DFT results

Crystal	Symmetry	Case	experiment	Functional	Remark	Result
VSe (vanadium selenide)	Fm$\bar{3}$m	-	VSe (P63/mmc): volume = 16.59 Å³/atom (diffraction)	WC	not the ground state	V/N 18 Å^3/atom
ZrTi$_{3}$N$_{4}$ (zirconium titanium nitride)	C2/m	+1.5% [001] uniaxial strain	-	PBE	-	lattice parameter along the a axis 10.13 angstrom; unit-cell edge length b 3.061 angstrom; c-axis lattice parameter 5.420 angstrom; density 5.837 g/cm^3; mean nearest-neighbour (NN) spacing 2.120 angstrom; shortest N–neighbor distance in the first coordination shell 2.084 angstrom
hexagonal CdSe	-	-	volume = 28.05 Å³/atom (diffraction)	PW91	-	V/N 29 Å^3/atom
Sr$_{2}$TiNbO$_{6}$ (strontium titanium niobium oxide)	P4/mmm	-	-	PBEsol	-	formation energy from the elements -3.1 eV atom⁻¹
PbGaSnH (lead gallium tin hydride)	P3m1	-	-	MACE-MPA-0 (machine-learned potential)	-	lowest optical phonon frequency at Γ (imaginary shown as negative) -45.07 1/cm
L12 Fe$_{3}$Ni	Pm$\bar{3}$m	-	-	PW91	-	DOS near E$_{F}$ (about ±0.2 eV) 1.381 states/eV per atom; Fermi-surface average of v$_{F}$ 2.622 10⁵ m/s; spin polarization near E$_{F}$ 18.81 %; largest local spin magnetic moment μ$_{spin}$ 1.814 Bohr magnetons
BaSrRu$_{2}$O$_{6}$ (barium strontium ruthenium oxide)	Imm2	-	-	r2SCAN	-	DOS near E$_{F}$ (about ±0.2 eV) 0.270 states/eV per atom; spin polarization near E$_{F}$ -77.88 %; largest local spin magnetic moment μ$_{spin}$ 1.440 Bohr magnetons
SrPbRu$_{2}$O$_{6}$ (strontium lead ruthenium oxide)	Amm2	+0.8% biaxial strain parallel to (001)	-	PBEsol	-	lattice parameter along the a axis 7.457 angstrom; unit-cell edge length b 3.243 angstrom; c-axis lattice parameter 9.996 angstrom; density 8.147 g/cm^3; mean nearest-neighbour (NN) spacing 2.094 angstrom; shortest Ru–neighbor distance in the first coordination shell 1.939 angstrom